Simulation summary

HSE06 hybrid DFT run on Pb₆S₅Se in Pmmm, substitutional As on the S site (site 3 of 3), sublattice concentration 1/10 finished: theoretical widest band gap in the vicinity of the Fermi level = 0.476 eV, theoretical energy gap between occupied and unoccupied states = 0.000 eV
GW (G0W0@r2SCAN) run on zinkosite (ZnSO₄), substitutional As on the O site (site 2 of 3), x_As = 3.12% (remark: doubtful) finished: theoretical widest band gap in the vicinity of the Fermi level = 3.354 eV
HSE06 hybrid DFT run on Sc₃InAl₂N₆ in Pmmm, substitutional B on the Al site, sublattice concentration 1/8 finished: theoretical widest band gap in the vicinity of the Fermi level = 1.960 eV, theoretical energy gap between occupied and unoccupied states = 1.960 eV
PBEsol+D3 run on Si₇CGe₆ in R3, neutral O interstitial defect, 28-atom supercell (remark: doubtful) finished: theoretical widest band gap in the vicinity of the Fermi level = 0.560 eV
r2SCAN meta-GGA run on NaSc₂BiO₆ in R3 finished: theoretical widest band gap in the vicinity of the Fermi level = 2.550 eV, theoretical energy gap between occupied and unoccupied states = 2.294 eV
r2SCAN+rVV10 run on hexagonal GeSb4Te7 in P-3m1, Mg substituting for Sb (site 1 of 2), 1 in 16 finished: theoretical widest band gap in the vicinity of the Fermi level = 0.421 eV, theoretical energy gap between occupied and unoccupied states = 0.000 eV [measured: GeSb4Te7 (amorphous): optical gap = 0.5 eV (film, optical transmission)]
EV93 run on chalcopyrite CuInTe₂, substitutional Al on the In site, sublattice concentration 1/8 finished: theoretical widest band gap in the vicinity of the Fermi level = 0.576 eV, theoretical energy gap between occupied and unoccupied states = 0.576 eV [measured: undoped CuInTe2 (I-42d): band gap = 0.95 eV]
SOGGA11-X run on Sn2Ge3Si3 in Amm2 finished: theoretical widest band gap in the vicinity of the Fermi level = 1.831 eV, theoretical energy gap between occupied and unoccupied states = 1.831 eV
GGA-PBEsol run on Ga₃BP₄ in Amm2, substitutional Al on the B site, sublattice concentration 1/4 finished: theoretical widest band gap in the vicinity of the Fermi level = 0.985 eV, theoretical energy gap between occupied and unoccupied states = 0.985 eV
HSE06 hybrid DFT run on LiInRh4O8 in F-43m, neutral H interstitial, 28-atom cell (remark: doubtful: a missing or small moment may come from starting with too little spin, or none) finished: theoretical widest band gap in the vicinity of the Fermi level = 1.944 eV, theoretical energy gap between occupied and unoccupied states = 0.000 eV
vdW-DF run on SrBi₂O₄ in C2/m, substitutional Re on the Bi site (site 1 of 2), sublattice concentration 1/8 finished: theoretical widest band gap in the vicinity of the Fermi level = 1.383 eV, theoretical energy gap between occupied and unoccupied states = 0.416 eV
r2SCAN meta-GGA run on β-Ga₂O₃ in C2/m, substitutional P on the Ga site (6-fold site), sublattice concentration 1/16 finished: theoretical widest band gap in the vicinity of the Fermi level = 1.603 eV, theoretical energy gap between occupied and unoccupied states = 1.393 eV [measured: undoped Ga2O3 (beta, monoclinic, C2/m): band gap = 4.6 eV (powder, 300 K, diffuse reflectance)]
HSE06 hybrid DFT run on Pb₅ZnS₅Te in P1 finished: theoretical widest band gap in the vicinity of the Fermi level = 1.488 eV, theoretical energy gap between occupied and unoccupied states = 1.488 eV
r2SCAN meta-GGA run on ordered Mg₀.₅Cd₀.₅S₀.₅Se₀.₅ in Cm, neutral Mg monovacancy (next to 1 S and 3 Se), 36-atom supercell finished: theoretical widest band gap in the vicinity of the Fermi level = 1.938 eV, theoretical energy gap between occupied and unoccupied states = 0.000 eV
GGA-PBEsol run on GeS₂ in I4̄2d, substitutional Ir on the Ge site, x_Ir = 6.25% (remark: doubtful) finished: theoretical widest band gap in the vicinity of the Fermi level = 0.634 eV [measured: undoped GeS2 (amorphous): optical gap = 3.2 eV (298 K, approximate)]
M05-2X run on tilasite (CaMgAsO₄F) finished: theoretical widest band gap in the vicinity of the Fermi level = 9.858 eV, theoretical energy gap between occupied and unoccupied states = 9.858 eV